| Crystal | Symmetry | System | experiment | Theory | Remark | Result |
|---|---|---|---|---|---|---|
| Th3P4-type La3Se4 | - | - | volume 26.56 Å³/atom (diffraction) | DFT-r2SCAN | - | average volume per atom 26.9 A^3/atom |
| Sc5SbTe5 | Cm | - | - | rev-vdW-DF2 | - | net magnetic moment μ 0.00 μ_B/atom |
| Gd2Rh2Hg | P4/mbm | (110) surface | - | r2SCAN+rVV10 | - | work function Φ 3.69 eV |
| Sc4Ga2O9 (scandium gallium oxide) | P21/c | - | - | DFT-HSE06 | - | theoretical direct band gap 5.50 eV |
| Cr3Te4 (chromium telluride) | C2/m | - | - | DFT-r2SCAN | - | ΔE_f -0.46 eV per atom |
| ScIr2O6 (scandium iridium oxide) | P-31m | - | - | DFT-r2SCAN | - | bulk modulus B 186 GPa |
| HfV2Ga4 intermetallic | I4/mmm | - | - | DFT-r2SCAN | - | net magnetic moment μ 0.00 μ_B/atom |
| maleevite (BaSi2B2O8) | - | - | - | DFT-HSE06 | - | theoretical direct band gap 7.55 eV |
| ThNiSn intermetallic | F-43m | - | - | r2SCAN+rVV10 | - | theoretical direct band gap 0.50 eV |
| Ti6PdHg intermetallic | Pm-3 | - | - | derived from VASP (r2SCAN) and from the RPA on formation and cohesion (on r2SCAN's orbitals) | - | random-phase approximation energy of formation relative to the DFT value 0.028 eV per atom |
| BaCu3O4 (barium copper oxide) | Cmmm | double counting: fixed, bands: r2scan, kelvin: 600 | - | r2SCAN+DMFT at 600 K with a fixed double counting, paramagnetic | - | gap in the paramagnetic DMFT spectral function 0.0 eV; maximum persistent local magnetic moment along one axis in the paramagnetic state (DMFT) 0.54 μB; highest DMFT-calculated instantaneous local moment along the quantization axis 0.85 μB |
| Ba3Ir2O7 (barium iridium oxide) | I4/mmm | - | - | DFT-r2SCAN | - | average volume per atom 14.4 A^3/atom |
| Ga2SiTe | I-42d | - | - | DFT-HSE06 | - | average volume per atom 26.0 A^3/atom |
| Ba3CaP2Cl2 | Cm | - | - | r2SCAN+rVV10 | - | ΔE_f -1.96 eV per atom |
| TaAu4 intermetallic | I4/mmm | - | - | DFT-r2SCAN | - | crystallographic density D_x 18.42 g/cm^3; energy above the lowest-energy combination of other phases -4 meV/atom; cohesive energy per atom 4.39 eV per atom; electronic density of states at the Fermi level N(E_F) 0.40 per eV per atom |
| Mn2VO3(PO4) | Cm | - | - | r2SCAN+U | - | average volume per atom 12.1 A^3/atom |
| Ti6TlSb | Pm-3 | - | - | r2SCAN+DMFT at 600 K with a fixed double counting, paramagnetic | - | gap in the paramagnetic DMFT spectral function 0.0 eV; mass enhancement m*/m from DFT+DMFT 1.32; DMFT electronic specific heat coefficient per formula unit 37.7 mJ/(mol K²); highest DMFT-calculated instantaneous local moment along the quantization axis 1.65 μB; maximum persistent local magnetic moment along one axis in the paramagnetic state (DMFT) 0.28 μB |
| LaThN2 (lanthanum thorium nitride) | R-3m | - | - | DFT-r2SCAN | - | crystallographic density D_x 9.24 g/cm^3; energy above the lowest-energy combination of other phases -12 meV/atom; cohesive energy per atom 6.56 eV per atom; electronic density of states at the Fermi level N(E_F) 0.33 per eV per atom |
| Cu2Al2Se3S | C2 | - | - | DFT-r2SCAN | - | net magnetic moment μ 0.00 μ_B/atom |
| monoclinic AlNbO4 | - | - | - | DFT-r2SCAN | - | crystallographic density D_x 4.31 g/cm^3; cohesive energy per atom 6.60 eV per atom |
| Ca2H3Cl(01-11) surface | P-3m1 | - | - | DFT-r2SCAN | - | surface formation energy 0.54 J/m^2 |
| C15 LaRu2 | Fd-3m | - | - | DFT-r2SCAN | the crystal is unstable | ΔE for La(s) release 0.30 eV per La atom |
| HfFeAl intermetallic | Amm2 | (111) facet | - | DFT-r2SCAN | - | surface formation energy 2.22 J/m^2 |
| half-Heusler LiInGe | F-43m | - | - | DFT-r2SCAN | - | crystallographic density D_x 5.12 g/cm^3; energy above the lowest-energy combination of other phases -71 meV/atom; cohesive energy per atom 2.95 eV per atom; electronic density of states at the Fermi level N(E_F) 0.00 per eV per atom |
| FeB-type MnB(210) surface | - | - | - | DFT-r2SCAN | - | surface formation energy 2.48 J/m^2 |
| CePa2O7 (cerium protactinium oxide) | Immm | - | - | DFT-HSE06 | - | average volume per atom 11.7 A^3/atom |
| Sb4Se3S3 | Pmc21 | - | - | r2SCAN+rVV10 | - | crystallographic density D_x 5.09 g/cm^3; energy above the lowest-energy combination of other phases 1 meV/atom; cohesive energy per atom 3.15 eV per atom |
| Li2SiS3 | Cmc21 | - | - | r2SCAN, harmonic | - | frequency of the lowest-lying optic mode at the Brillouin-zone centre (r²SCAN, imaginary taken as negative) 94 1/cm; max. phonon frequency at q = 0 (r2SCAN, without NAC) 593 1/cm; lowest cell-doubling phonon frequency (r2SCAN, negative if imaginary) 59 1/cm; r2SCAN imaginary soft-mode frequency (most negative value, 0 if none) 0 1/cm; ω_max (r2SCAN) 637 1/cm; mean vibrational frequency from the r²SCAN functional 291 1/cm |
| ZrNbH4 (zirconium niobium hydride) | P4/mmm | - | - | DFT-r2SCAN | - | crystallographic density D_x 6.13 g/cm^3; energy above the lowest-energy combination of other phases 11 meV/atom; cohesive energy per atom 4.02 eV per atom; electronic density of states at the Fermi level N(E_F) 0.35 per eV per atom |
| hexagonal MoP | - | - | bulk modulus 213 GPa (WC-type hexagonal, powder, 300 K, high-pressure synchrotron XRD) | DFT-r2SCAN | - | bulk modulus B 230 GPa |
| MnIr3 intermetallic | Pm-3m | - | - | DFT-r2SCAN | - | bulk modulus B 287 GPa |
| PdIn2 | Fm-3m | - | - | DFT-r2SCAN | - | elastic shear modulus 28 GPa; Young's modulus E 75 GPa |